First-principles data

Within PBEsol, RuNi8 (space group I4/mmm) is found to have a second-order elastic constant C$_{13}$ of 190.1 GPa, a second-order elastic constant C$_{33}$ of 325.0 GPa, a second-order elastic constant C$_{44}$ of 152.2 GPa, a maximum spin magnetic moment on a single atom of 0.976 μB, a Poisson's ratio ν$_{H}$ in the Hill approximation of 0.299 and a polycrystalline longitudinal sound velocity of 6.250 km/s.
CoNiAg (space group I4mm) was studied in r2SCAN, where its length of lattice vector a equals 2.662 Å, its cell parameter along the c axis equals 10.98 Å, its crystal density equals 9.622 g/cm^3 and its avg. NN distance r$_{NN}$ equals 2.477 Å.
Within PBEsol+D3, trigonal SrCu$_{2}$S$_{2}$ (space group P$\bar{3}$m1) is found to have a mean atomic volume of 17.4 Å³ per atom.
trigonal Ti$_{3}$Ta$_{3}$Al$_{2}$C$_{4}$ (space group P3m1) was studied in AM05, where its N(E) within ~0.4 eV of E$_{F}$ equals 0.313 states/eV per atom.
cubic Fr$_{2}$MoCuI$_{6}$ (space group Fm$\bar{3}$m) (external pressure of 0.5 GPa) was studied in r2SCAN (remark: not the ground state), where its net magnetic moment μ equals 0.30 μB per atom.
Within GFN1-xTB (tight binding), GaAl3SbAs3 (space group R3m) (-2.4% uniaxial strain along [1-100]) (remark: without LO-TO splitting) is found to have an ω$_{max}$(Γ) of 357 cm-1.
Within SevenNet-l3i5 (machine-learned potential), orthorhombic NbTa$_{3}$Ru$_{2}$ (space group Amm2) is found to have a formation enthalpy of -0.25 eV atom⁻¹.
Within GFN1-xTB (tight binding), orthorhombic Ti$_{4}$N$_{3}$ (space group Cmmm) is found to have an arithmetic mean of the Voigt and Reuss shear moduli of 73.36 GPa, a modulus of elasticity (Hill average) of 197.7 GPa, a Poisson's ratio ν$_{H}$ in the Hill approximation of 0.348, a polycrystalline longitudinal sound velocity of 7.705 km/s, a transverse elastic wave velocity in the polycrystal of 3.723 km/s and a θ$_{D}$ from elastic constants of 569.5 K.
Within HSE06, MgGa2Se4 (space group I-42m) is found to have a calculated band gap of 2.20 eV. Experimentally, MgGa2Se4 (defect chalcopyrite-like, tetragonal, I-4) has a band gap of 2.96 eV (powder, 300 K, UV-Vis-NIR diffuse reflectance).
NaCu2 (space group Fd-3m) was studied in optB88-vdW, where its N(E) within ~0.2 eV of E$_{F}$ equals 0.285 states/eV per atom.
Within LDA, triclinic Ge$_{4}$S$_{5}$O$_{3}$ (space group P1) is found to have a formation enthalpy of -0.88 eV atom⁻¹.
PtHgS2 (space group P3m1) was studied in HSE06 (remark: doubtful: it relaxed to a cell whose proportions differ from the given one's by over 8%), where its calculated E$_{g}$ (direct) equals 1.357 eV and its hole conductivity effective mass (directional harmonic mean) equals 0.470 m_0.
CuPt-ordered Ga$_{2}$AsSb ((0001) in-plane biaxial strain of +3%) was studied in HSE06, where its calculated band gap equals 0.18 eV. Experiment gives unstrained GaAs0.5Sb0.5 (alloy, F-43m) a band gap of 0.81 eV.
ZrTiZn (space group P4/mmm) was studied in HSE06, where its formation enthalpy equals -0.15 eV atom⁻¹.
Within r2SCAN, orthorhombic La$_{2}$RuP (space group Amm2) is found to have an electron-phonon coupling constant λ of 0.977 and a 300 K electron mean free path of 1.901 nm.
Within PET-OMat-S (machine-learned potential), tetragonal Fe$_{2}$CuAl$_{3}$ (space group P4/mmm) (uniaxial strain ∥ [110]: -0.75%) (remark: without LO-TO splitting) is found to have an ω$_{max}$(Γ) of 355 cm-1.
Within r²SCAN+D4, rhombohedral K$_{3}$Ag$_{3}$As$_{2}$ (space group R$\bar{3}$m) is found to have a formation enthalpy of -0.41 eV atom⁻¹.
cubic ZrNi$_{4}$Au (space group F$\bar{4}$3m) was studied in PET-OMat-S (machine-learned potential), where its lowest zone-centre optic mode frequency (negative when imaginary) equals 119.0 cm-1.
orthorhombic ZnSiSb$_{2}$ (space group Pna2$_{1}$) was studied in PET-MAD-S 1.6 (machine-learned potential) (remark: without LO-TO splitting), where its ω$_{max}$(Γ) equals 346 cm-1.
orthorhombic InGa$_{3}$Al$_{2}$P$_{6}$ (space group C222) was studied in HSE06, where its calculated E$_{g}$ (direct) equals 2.360 eV.
Ga2AlAsSb2 (space group I-4m2) (-3% uniaxial strain along [110], other dimensions held) was studied in PET-OMat-S (machine-learned potential), where its lowest zone-centre optic mode frequency (negative when imaginary) equals 32.03 cm-1.
Within r²SCAN+D3(BJ), Cs2Ag2Si3C (space group Pmm2) (remark: doubtful: the cell and its end members may not have kept one structure) is found to have a ΔE$_{mix}$ vs. P42/mmc CsAgC$_{2}$ and P42/mmc CsAgSi$_{2}$ of 152.2 meV per atom.
cubic TiCr$_{2}$ (space group Fd$\bar{3}$m) was studied in r2SCAN, where its formation enthalpy equals 0.08 eV atom⁻¹.
orthorhombic AlPS$_{4}$ (space group I222) was studied in evGW0@r²SCAN, where its calculated E$_{g}$ (direct) equals 4.935 eV.
Within HSE06, tetragonal Ba$_{3}$Ca$_{2}$Bi$_{2}$O$_{2}$ (space group P$\bar{4}$m2) (with the lattice vectors of Sr$_{3}$Ca$_{2}$Bi$_{2}$O$_{2}$) is found to have a lowest zone-centre optic mode frequency (negative when imaginary) of -132.1 cm-1.
Within PET-MAD-S 1.6 (machine-learned potential), rhombohedral SnHgSe$_{2}$ (space group R3m) is found to have a mean atomic volume of 25.7 Å³ per atom.
Within LDA, hexagonal MnFe (space group P$\bar{6}$m2) is found to have a mean atomic volume of 9.8 Å³ per atom.
Within PBEsol, monoclinic Rb$_{2}$Be$_{2}$BrCl$_{5}$ (space group Cm) is found to have an orientationally averaged electronic relative permittivity ε$_{r}$,∞ of 2.617 and a static refractive index n(0) averaged over directions of 1.618.
MgGeP2O8 (space group C2/m) was studied in SevenNet-0 (machine-learned potential) (remark: without LO-TO splitting), where its ω$_{max}$(Γ) equals 1182 cm-1.
trigonal CsAu$_{3}$Se$_{2}$ (space group P$\bar{3}$m1) was studied in HSE06 (remark: doubtful: two programs disagree under PBEsol), where its calculated band gap equals 2.99 eV.
Within r2SCAN, 8H-SiC (space group P6$_{3}$mc) (+1% biaxial strain in (0001), no Poisson relaxation) is found to have a calculated E$_{g}$ (direct) of 3.285 eV. When unstrained SiC (3C, F-43m) is measured, the smallest direct gap is 6.0 eV (298 K).
Within MACE-MPA-0 (machine-learned potential), hexagonal V$_{4}$InAlC$_{2}$ (space group P$\bar{6}$m2) (remark: without LO-TO splitting) is found to have an ω$_{max}$(Γ) of 549 cm-1.